Simulation summary

LDA run on ZrS3 (P21/m, #11) finished: energy of formation = -1.44 eV/atom; vs lab value: formation enthalpy -619.8 kJ/mol (powder, assessed value from Chemical Thermodynamics of Zirconium)
revTPSS run on Ni8TiGeSi6 (R3, #146) (remark: doubtful: it includes the strain energy of another functional's geometry) finished: energy of formation = -0.52 eV/atom
PET-OMat-S (machine-learned potential) run on ordered Mg0.5Cd0.5Te (P3m1, #156) finished: energy of formation = -0.67 eV/atom
GGA-PBE run on ordered Al0.75Ga0.25Te (I-42m, #121) finished: energy of formation = -0.13 eV/atom
GGA-PBE run on ordered In0.5Al0.5P0.5Sb0.5 (P3m1, #156) finished: energy of formation = -0.15 eV/atom
SevenNet-0 (machine-learned potential) run on brownmillerite Ba2In2O5 finished: energy of formation = -2.10 eV/atom
GGA-PBEsol run on Ta3MoWC5 (Imm2, #44) finished: energy of formation = -0.35 eV/atom
PET-OMat-S+D3(BJ) (machine-learned potential) run on Ca2SrMgSi2 (P21/c) finished: energy of formation = -0.41 eV/atom
GGA-PBE run on ordered In0.8Ga0.2As0.4Sb0.6 (R3m, #160) finished: energy of formation = -0.13 eV/atom
PBE+D3(BJ) run on ordered GaSe0.5S0.5 (C2/m, #12), two-dimensional (2D) nanosheet, 1 ML finished: energy of formation = -0.59 eV/atom
GGA-PBEsol run on TiMo3N2 (Imm2, #44) finished: energy of formation = -0.76 eV/atom
rev-vdW-DF2 run on PtTe (R-3m) finished: energy of formation = -0.31 eV/atom